- EuOI [P4/nmm]: the Hubbard-I limit (on PBEsol, with multiplets scaled to measurement) valence-band-to-4f charge-transfer energy 2.6 eV, Ln valence from DFT+Hubbard-I 3